First-principles data

formula	space group	system	theory	remark	result	experiment
orthorhombic germanium monoselenide	-	nanosheet, 2 layers	PBE0@PBE	-	calculated direct band gap 2.116 eV	GeSe (Pnma): smallest direct gap 1.52 eV (nanostructure, 4 layers, diffuse reflectance)
ordered MgS0.6Se0.4 (0 1 0)	Cm, No. 8	8.2 Å film	hybrid DFT (HSE06)	-	E_vac − E_CBM 2.95 eV	-
ordered MoSe1.5Te0.5	P3m1, No. 156	-	DFT-LDA	-	calculated widest band gap in the vicinity of the Fermi level 0.551 eV; calculated electronic gap between occupied and empty levels 0.551 eV	MoSe1.5Te0.5 (alloy, P63/mmc): optical gap 1.42 eV (1 layer, photoluminescence peak)
lonsdaleite (carbon)	P6_3/mmc, No. 194	(0001) facet, 8.3 Å film, hydrogen-capped	DFT (r2SCAN)	-	E_vac − E_CBM 0.45 eV	-
Ge3C5	P-43m	Si substituting for Ge, 1 in 24	PBE0@PBE	-	calculated widest band gap in the vicinity of the Fermi level 2.569 eV; calculated electronic gap between occupied and empty levels 2.569 eV	-
GeSi2 (11-20)	P3m1, No. 156	5.9 Å film, hydrogen-capped	HSEsol	-	E_vac − E_VBM 5.26 eV	-
Nb5TeSeS2	Cm	-	LAK	doubtful: it includes the strain energy of another functional's geometry	ΔH_mix relative to Nb5Se2S2 (C2/m) and Nb5Te2S2 (C2/m) 4.403 meV/atom	-
Nb	Im-3m	neutral N interstitial, 32-atom cell	DFT (PBEsol)	-	average DOS within approximately ±0.4 eV of the Fermi level 1.148 states/eV per atom	-